Calculated properties

Formula  Space group  System  Functional  Remark  Work function [eV]  lab value
ordered Zr$_{0.5}$Ti$_{0.5}$Si$_2$  P2$_1$/m, no. 11  (010) face, film thickness 5.4 Å  DFT-PBEsol  -  4.37  -
Zr2TiC3  Immm  (001) surface, 14.6 Å film  DFT-PBE  -  3.21  -
C54-titanium disilicide  -  (001) face, film thickness 6.4 Å  DFT-PBEsol  -  3.85  TiSi2 (Fddd): work function = 3.95 eV
GeSb$_2$Se$_4$  -  arsenic dopant on a selenium site (site 4 of 4) in a sheet, substituted fraction x = 1/16  rev-vdW-DF2  doubtful  5.18  -
TiMo  Cmmm, no. 65  (010) face, film thickness 7.0 Å  DFT-PBEsol  -  4.27  -
Nb2As3P  -  (010) film, about 8 Å thick (on the ordered crystal's own axes), with Sb for the outermost As  DFT-PBEsol  -  4.50  -
CoAl$_2$  P$\bar{3}$m1, no. 164  (11$\bar{2}$0) face, film thickness 5.5 Å  DFT (LDA)  doubtful  4.41  -
L21 Ni$_2$MnIn  -  (110) face, film thickness 4.3 Å  DFT-PBE  -  4.33  -
NiIrSi$_2$  Pmn2$_1$, no. 31  (100) face, film thickness 3.4 Å  DFT (r2SCAN)  -  4.60  -
ZrGeSi  F222, no. 22  (110) face, film thickness 8.9 Å  DFT (r2SCAN)  -  3.96  -
Mo3Ag2  C2/m  (100) surface, 20.4 Å film  DFT (LDA)  -  4.37  -
TaW  Cmmm, no. 65  (010) face, film thickness 18.5 Å  DFT-PBE  -  4.75  -
ThCr2Si2-type BaPd2As2  I4/mmm  (100) surface, 6.8 Å film  DFT-PBE  -  3.72  -
fluorite-type cobalt disilicide  Fm$\bar{3}$m, no. 225  (110) face, film thickness 9.4 Å  rSCAN  -  5.06  CoSi2 (Fm-3m): work function = 4.4 eV
VMoNi$_4$  C2/m, no. 12  (110) face, film thickness 9.8 Å  DFT-PBE  -  4.49  -
Pd  Fm-3m  (111) surface, 11.2 Å film  optB88-vdW  -  5.53  work function = 5.67 eV ((111) face, from a review of measurements)